Calculated properties

formula & symmetry & system & theory & remark & result & measured \\
\hline
rhombohedral InAlTe$_3$ & No. 148 & - & PET-OMAD-S (machine-learned potential) & - & compression modulus 51 GPa & - \\
trigonal ordered Ta$_{0.5}$Nb$_{0.5}$N & No. 164 & P-3m1 order with 12% unlike pairs & PET-MAD-S 1.6 (machine-learned potential) & - & V/N 10.7 Å^3/atom & - \\
rhombohedral ordered Mg$_{0.75}$Zn$_{0.25}$O & No. 166 & -0.5% uniaxial strain along [11-20] & rigid-ion Morse (force field) & - & ΔE vs. the undeformed cell 0.195 meV atom⁻¹; uniaxial stress σ (positive in tension) -1.329 GPa & - \\
orthorhombic NaFeF$_3$ (sodium iron trifluoride) & No. 63 & spins alternating (110) planes & PBE & - & V/N 12.4 Å^3/atom & NaFeF3 (Cmcm): volume 11.95 Å³/atom (300 K, diffraction) \\
orthorhombic HfNiGe$_2$ & No. 31 & - & SevenNet-0 (machine-learned potential) & - & minimum optical phonon frequency ω$_{min}$ at the Γ point (imaginary modes negative) 11.76 cm^-1 & - \\
orthorhombic LiCoSnO$_4$ & No. 74 & - & PBE+U & - & calculated lowest unoccupied minus highest occupied band energy on the Brillouin-zone sampling grid (can exceed the band gap, 0 if smaller than 0.1 eV) 2.39 eV & - \\
B2 AlRu & - & - & LDA & without LO-TO splitting & ω$_{max}$(Γ) 321 cm^-1 & - \\
rhombohedral Ge$_{13}$Si & No. 160 & +3% biaxial strain in the (10-10) plane & GFN1-xTB (tight binding) & - & calculated bandgap energy 0.00 eV & - \\
β-gallium monosulfide & No. 194 & started as P63/mmc & PBE+D3(BJ) & - & unit-cell edge length a 3.587 Å; unit cell dimension c 15.42 Å; ρ 3.936 g/cm^3; mean nearest-neighbour distance 2.340 Å; shortest Ga–X distance (X any atom) 2.340 Å & a = 3.585 Å (GaS type), density 3.86 g/cm³ (298 K) \\
Zr4Pt3NiGe4 & R3m & - & MACE-MPA-0 (machine-learned potential) & - & isotropic shear modulus μ (Hill approximation) 57.28 GPa; E$_{VRH}$ 153.9 GPa; second-order elastic constant C$_{11}$ 245.1 GPa; second-order elastic constant C$_{12}$ 126.7 GPa; second-order elastic constant C$_{13}$ 116.4 GPa; second-order elastic constant C$_{33}$ 263.5 GPa & - \\
hexagonal Mn$_3$Co$_3$AsSbP & No. 174 & - & rev-vdW-DF2 & - & N(E$_F$) 0.579 states/eV per atom; degree of spin polarisation around E$_F$ -61.59 %; maximum site-projected spin moment 2.921 μB & - \\
PbSn & R-3m & started as CuPt type & r²SCAN+rVV10 & - & V/N 28.9 Å^3/atom & - \\
tetragonal RhNiAl$_2$ & No. 123 & - & PET-OMat-S (machine-learned potential) & - & isotropic shear modulus μ (Hill approximation) 73.53 GPa; E$_{VRH}$ 193.1 GPa; second-order elastic constant C$_{11}$ 240.1 GPa; second-order elastic constant C$_{12}$ 125.3 GPa; second-order elastic constant C$_{13}$ 152.9 GPa; second-order elastic constant C$_{33}$ 208.6 GPa & - \\
rhombohedral KCrSe$_2$ & No. 166 & +1.5% biaxial strain in the (0001) plane & PBE & - & lattice strain perpendicular to the (0001) planes -1.006 % & - \\
orthorhombic PbTiO$_3$ (lead(II) titanate) & No. 38 & - & PBEsol & - & ΔH$_f$ -2.41 eV/atom & PbTiO3 (P4mm): formation enthalpy -1195 kJ/mol, or -2.4765 eV/atom (298 K) \\
rhombohedral Si$_2$CGe & No. 160 & -1.6% biaxial strain in the (0001) plane & PBEsol & - & DOS within ~0.2 eV of E$_F$ 0.228 states/eV per atom & - \\
monoclinic ScVBi$_2$O$_6$ & No. 15 & - & PBE+U & - & ΔH$_f$ -2.42 eV/atom & - \\
orthorhombic Ga$_3$Al$_3$P$_5$As & No. 25 & -1% uniaxial strain along [100] & GFN1-xTB (tight binding) & - & V/N 21.9 Å^3/atom & - \\
orthorhombic GeSc$_2$Se$_2$Te$_2$ & No. 44 & - & PBEsol & - & V/N 25.4 Å^3/atom & - \\
orthorhombic HfNbGa$_4$ & No. 47 & - & PET-OMat-S (machine-learned potential) & - & isotropic shear modulus μ (Hill approximation) 51.87 GPa; E$_{VRH}$ 133.2 GPa; Poisson's ratio (Hill) 0.284; polycrystalline P-wave velocity 4.423 km s⁻¹; isotropic aggregate V$_S$ 2.429 km s⁻¹; Debye temperature (elastic) 311.5 K & - \\
rhombohedral Mo$_6$NiSe$_8$ & No. 148 & - & SevenNet-l3i5 (machine-learned potential) & - & V/N 20.1 Å^3/atom & - \\
rhombohedral ordered Sc$_{0.5}$In$_{0.5}$N & No. 166 & -2.25% uniaxial strain along [0001], other dimensions held & LDA & - & ΔE vs. the undeformed cell 7.042 meV atom⁻¹; uniaxial stress σ (positive in tension) -8.706 GPa & - \\
orthorhombic In$_4$PBiSb$_2$ & No. 25 & - & PBEsol & - & ΔH$_f$ -0.03 eV/atom & - \\
rhombohedral ordered Ga$_{0.5}$Al$_{1.5}$O$_3$ & No. 146 & -0.75% biaxial strain in the (0001) plane & MACE-MPA-0 (machine-learned potential) & - & minimum optical phonon frequency ω$_{min}$ at the Γ point (imaginary modes negative) 212.5 cm^-1 & - \\